Bi2Te3 (bismuth telluride) (R-3m), (0001) biaxial strain, ε = +1.5%; PET-OMat-S+D3(BJ) (machine-learned potential); volume 34 Å³ per atom [expt.: unstrained Bi2Te3 (R-3m): volume = 33.87 Å³/atom (diffraction)]
Sn2KCl5 (I4/mcm), under an applied pressure of 4 GPa; PBE; mean electron effective mass 0.46 electron masses
luzonite-type Ga3AlAs4; HSE06; calculated band gap 1.2 eV [expt.: Ga0.75Al0.25As (alloy, F-43m): band gap = 1.81 eV (film, 300 K, direct, reflectivity)]
Sb4S3Te3 (C2/m); PBE+D3(BJ); formation energy -0.2 eV per atom
VSiC2 (P6_3mc); PET-OMat-S (machine-learned potential); lowest optical phonon at the zone centre (negative if imaginary) 103.5 cm⁻¹
PtOTe (P3m1); LDA (remark: doubtful); density of states within about 0.2 eV of the Fermi level 0.093 states/eV per atom
SnIn3Fe3Zr2 (P6_3/mcm); PBE; largest spin moment on one atom 2.390 μB
InSc2YN4 (I-4m2), (001) biaxial strain, ε = +2.25%; PBEsol; strain normal to the (001) plane -1.395 %
Sr2HfSnO6 (Fm-3m); r²SCAN; volume 14 Å³ per atom
TaSe2 (tantalum diselenide), two-dimensional crystal, uniaxial ε = -0.75% along the shortest lattice translation; PBEsol (remark: without LO-TO splitting); highest zone-center phonon frequency 261 cm⁻¹
Ti4LiKO8 (F-43m); RPBE; density of states within about 0.4 eV of the Fermi level 0.372 states/eV per atom
BaSrTi2O6 (BST50) (I4mm), under +3% shear between [001] and [100]; mBJ; calculated band gap 3.1 eV [expt.: Ba0.5Sr0.5TiO3 (alloy, Pm-3m): optical gap = 3.05 eV (film, spin-coated at 5500 rpm on Si(100), annealed 850 C, reflectance Tauc plot)]
BiSbSe3 (Immm); PBE; volume 28 Å³ per atom
Ru2SrBaO6 (Amm2), (010) biaxial strain, ε = +1%; PBEsol; longest distance from Ru to its first shell of neighbours 2.040 Å; strain normal to the (010) plane -0.419 %
sanmartinite (zinc tungstate); rVV10; elastic Debye temperature 376.2 K
SiNbCN (P4/mmm); PBE; formation energy 0.1 eV per atom
Ni6FeMn (P4/mmm), [001] axis strained by +1.6%, remaining dimensions unchanged; PBE; mean distance to the nearest neighbour 2.514 Å; shortest distance from Ni to its first shell of neighbours 2.513 Å; longest distance from Ni to its first shell of neighbours 2.559 Å
CdHgPF (P-6m2); PET-MAD-S 1.6 (machine-learned potential); volume 21 Å³ per atom
NiSi (Pmmn), +1.2% uniaxial strain along [010]; LDA; volume 11 Å³ per atom [expt.: unstrained NiSi (Pnma): volume = 12.10 Å³/atom (diffraction)]
Sn2SSe (Pmm2), [001] axis strained by +1.5%, remaining dimensions unchanged; SevenNet-0 (machine-learned potential); energy relative to the unstrained cell 0.725 meV/atom; uniaxial stress, positive in tension 0.536 GPa
NiPdFe6 (P4/mmm), (001) biaxial strain, ε = -1.5%; optB88-vdW; density of states within about 0.2 eV of the Fermi level 0.991 states/eV per atom; spin polarisation near the Fermi level -58.06 %; largest spin moment on one atom 2.620 μB
Bi2OSBr2 (P-4m2); rev-vdW-DF2 (remark: doubtful); hole mass (harmonic mean over directions) 0.738 m_e
WMoTe4, sheet; PBE; lowest optical phonon at the zone centre (negative if imaginary) 71.72 cm⁻¹
HfNiO3 (R-3); HSE06; net magnetic moment 0.4 μB per atom